DFT (PBEsol) gives the (10-10) facet of Bi2Se [P-3m1, #164] (10.8 Å film) a mean nearest-neighbour (NN) spacing of 2.902 angstrom, a separation of the film's two opposite outermost atomic planes of 10.33 angstrom and a separation of the closest pair of atoms of 2.699 angstrom.
HSE06@PBE gives the (0 0 1) facet of rock-salt LuN (4.7 Å film) a calculated minimum vertical band gap of 1.710 eV. Experiment gives bulk LuN (Fm-3m) a smallest direct gap of 1.55 eV (optical absorption edge).
DFT (PBE) predicts that an atomically thin sheet of Hf3SnSe2S6 has a work function φ of 6.28 eV.
DFT (PBEsol) predicts that the (1 0 0) facet of Hg2In [I4/mmm, #139] (5.5 Å film) has a work function φ of 3.93 eV.
DFT (PBE) gives the (11-20) facet of ScZnAlO4 [R3m, #160] (8.0 Å film) a CBM depth below vacuum of 2.46 eV.
DFT (PBEsol) predicts that the (0 1 0) facet of GeSi4C [Imm2, #44] (5.5 Å film) has a calculated band gap of 0.00 eV.
DFT (PBEsol) predicts that a Sb substitutional on Te in Mg4S3Te [P3m1, #156] (1 in 4) (remark: doubtful: the moment doesn't fit the electron count, so bands are partly filled on this k-mesh) has a net μ_spin per cell of 0.558 Bohr magnetons and a max. atomic spin moment m_s of 0.142 Bohr magnetons.
DFT (PBE) gives the (11-20) facet of CaHCl [P63/mmc, #194] (3.8 Å film) a separation of the film's two opposite outermost atomic planes of 2.436 angstrom and a separation of the closest pair of atoms of 2.124 angstrom.
DFT-LDA predicts that a sheet of CuScAsCl [R3m] (1 layer) has a cleavage energy of 0.22 J/m².
RPBE predicts that trigonal LiNbO3 (remark: doubtful: it includes the strain energy of another functional's geometry) has a formation energy per atom of -2.31 eV per atom. As measured, it has a formation enthalpy of -1338 kJ/mol.
PW91 predicts that the (1 1 0) facet of FePtGa2 [P4/mmm, #123] (6.3 Å film) (remark: doubtful) has a work function φ of 4.82 eV.
DFT (PBE) gives the (0 0 1) facet of alpha-WSi2 (15.7 Å film) a surface energy γ of 2.49 J/m².
HSE06@PBE gives an Ag substitutional on Zn in Zn2SiO4-II (1 in 8) a calculated maximum gap around the Fermi energy of 2.275 eV, a calculated gap between the highest occupied and lowest unoccupied levels of 1.448 eV, a net μ_spin per cell of 1 Bohr magnetons and a max. atomic spin moment m_s of 0.393 Bohr magnetons. In the lab, undoped Zn2SiO4 (willemite, R-3) shows a band gap of 5.4 eV.
MACE-MPA-0 (machine-learned potential) predicts that a neutral Ta interstitial in Ta2Nb2C3 [R3m] (28-atom cell, from the pure elements) has a defect formation energy of 8.00 eV.
DFT (PBE) gives the (10-10) facet of NiAs-type RhBi (10.9 Å film) a surface energy γ of 0.71 J/m².
DFT (PBE) predicts that Rb2SnBr2I4 [Imm2, #44] has a CBM effective mass of 0.26 m_0.